Simulation summary

Calculations on MgPtSn (F-43m) (pH: 7) with a Pourbaix diagram (r2SCAN, with tabulated energies of ions and oxides) yield a Pourbaix decomposition energy at pH 7 and 1.23 V of 3.59 eV atom⁻¹, a proportion of atoms other than O and H forming aqueous or gaseous species at 1.23 V and pH 7 of 33 % and a volume of O-bearing solid corrosion products normalized to the volume of material consumed (pH 7, 1.23 V) of 1.1.